DFT results

PtPd3Ge2Si2 [Pm], at 2 GPa
functional: DFT-r2SCAN
volume: 15.4 Å³ per atom

tin(IV) oxide [P42/nmc], on the lattice of TiO2
functional: DFT (LDA)
calculated smallest direct gap: 1.814 eV
lab value: unstrained SnO2 (P42/mnm): band gap 3.59 eV

ordered Cd0.8Hg0.2Te [R3m], +1.6% biaxial strain in the (0001) plane, other dimensions held
functional: revPBE
energy relative to the unstrained cell: 4.175 meV/atom
mean in-plane stress, positive in tension: 1.096 GPa

ordered Hf0.5Ti0.5N [P4/mmm]
functional: vdW-DF-cx
density of states within about 0.2 eV of the Fermi level: 0.405 states/eV per atom
mean Fermi velocity: 7.419 10⁵ m/s

ordered Cu2Sn0.5Si0.5O4 [C2/m]
functional: DFT-PBEsol
mean distance from the Cu site to its first shell of neighbours: 2.037 Å

ordered PbZr0.5Hf0.5O3 [P4/mmm]
functional: DFT-PBE
remark: doubtful: it includes the strain energy of another functional's geometry
energy of formation: -2.50 eV per atom

CaCdC2O6 [R-3], +0.5% biaxial strain in the (10-10) plane
functional: PET-OMat-S (machine-learned potential)
volume: 12.4 Å³ per atom

ordered W0.5Mo0.5Se3 [P4/mmm]
functional: PET-MAD-S 1.6 (machine-learned potential)
shear modulus (Hill average): 25.04 GPa
Young's modulus (Hill average): 67.70 GPa
elastic constant C11: 172.8 GPa
elastic constant C12: 26.97 GPa
elastic constant C13: 28.29 GPa
elastic constant C33: 172.1 GPa

alpha-SnS [Pnma], -2.4% biaxial strain in the (100) plane
functional: rVV10
lattice constant a: 11.67 Å
lattice constant b: 3.967 Å
lattice constant c: 4.328 Å
density: 5.000 g/cm³
mean distance to the nearest neighbour: 2.688 Å
shortest distance from Sn to its first shell of neighbours: 2.688 Å
lab value: SnS (Pnma): a = 11.201, b = 3.988, c = 4.332 Å (powder XRD, on the paper's own axes); unstrained SnS (orthorhombic, Pnma): density 5.22 g/cm³ (298 K)

AlBNP [P-6m2]
functional: PBE+D2
remark: doubtful: the gap is so narrow that the bands may be crossed or inverted
calculated smallest direct gap: 0.426 eV

ZrSiC2 [R3m]
functional: DFT-PBEsol
remark: doubtful
static permittivity: 20.7

ordered W0.5Mo0.5Se2, ultrathin sheet, +2.25% uniaxial strain along a shortest lattice vector
functional: DFT-PBEsol
lattice constant a: 3.342 Å
lattice constant b: 5.639 Å
mean distance to the nearest neighbour: 2.513 Å
height between the outermost atoms: 3.313 Å
shortest distance from W to its first shell of neighbours: 2.511 Å
longest distance from W to its first shell of neighbours: 2.532 Å

t-zirconium oxide, +3.6% biaxial strain in the (001) plane
functional: DFT-PBE
lowest optical phonon at the zone centre (negative if imaginary): -75.41 cm⁻¹

spinel iron thiochromite
functional: DFT-r2SCAN
density of states within about 0.4 eV of the Fermi level: 0.374 states/eV per atom
spin polarisation near the Fermi level: 98.77 %
largest spin moment on one atom: 3.327 μB
lab value: ordered moment 4.2 μB (powder, for Fe, neutron diffraction)

In2SiGeO7 [Cm], +0.8% uniaxial strain along [001]
functional: DFT-PBEsol
energy relative to the unstrained cell: 0.281 meV/atom
uniaxial stress, positive in tension: 1.064 GPa

YSc4N5 [I4/m]
functional: PET-OMat-S (machine-learned potential)
volume: 12.2 Å³ per atom

ordered ZnS0.5Se0.5 [Cm]
functional: PET-OMAD-S (machine-learned potential)
volume: 20.8 Å³ per atom

ordered Ge0.25Si0.75O2 [C2]
functional: DFT-PBEsol
calculated band gap: 4.77 eV

Bi2Te2Se, ultrathin sheet, +0.75% biaxial strain in its plane
functional: PBE+rVV10L
electron affinity: 4.70 eV

CdMg4S4Te [R3m], +2% biaxial strain in the (0001) plane
functional: PET-OMAD-S+D3(BJ) (machine-learned potential)
volume: 24.4 Å³ per atom

Ca2TiTaO6 [P4/mmm]
functional: DFT-PBE
volume: 12.5 Å³ per atom

ordered InP0.75As0.25 [Pm]
functional: MS2
calculated smallest direct gap: 0.737 eV

ordered Ta0.2Nb0.8N [R-3m]
functional: PET-OMAD-S (machine-learned potential)
volume: 10.5 Å³ per atom

AlVAs2I2 [Cm], -4.5% uniaxial strain along [010]
functional: PBE+D3(BJ)
density of states within about 0.2 eV of the Fermi level: 0.439 states/eV per atom
spin polarisation near the Fermi level: 8.65 %
largest spin moment on one atom: 0.725 μB
energy relative to the unstrained cell: 14.01 meV/atom
uniaxial stress, positive in tension: -3.566 GPa

Cu2CoAl [P-3m1], +1.5% uniaxial strain along [0001], other dimensions held
functional: PET-OMat-S (machine-learned potential)
energy relative to the unstrained cell: 2.226 meV/atom
uniaxial stress, positive in tension: 3.686 GPa

rosiaite-type lead metaantimonate, +0.8% biaxial strain in the (10-10) plane
functional: r²SCAN+rVV10+SOC
calculated smallest direct gap: 2.834 eV

NiAg3Al3 [Cm]
functional: rSCAN
remark: doubtful: it includes the strain energy of another functional's geometry
energy of formation: -0.17 eV per atom

Ga4Te3S [P3m1], -3% biaxial strain in the (0001) plane, other dimensions held
functional: PBE+D3(BJ)
remark: without LO-TO splitting
top optical phonon: 303 cm⁻¹

FeCoSn2 [P6/mmm]
functional: DFT (LDA)
net moment: 0.37 μB per atom

HfLiGa [P-6m2]
functional: PET-OMAD-S (machine-learned potential)
volume: 16.4 Å³ per atom

Cd2PbP2 [P-4m2], on the lattice of Mg2PbP2
functional: DFT-PBE
mean distance to the nearest neighbour: 2.769 Å
mean distance from the Cd site to its 5 nearest neighbours: 2.727 Å

W4CoNi [R-3m], at 3 GPa
functional: EAM (force field)
remark: doubtful: it relaxed to a cell whose proportions differ from the given one's by over 8%
volume: 16.7 Å³ per atom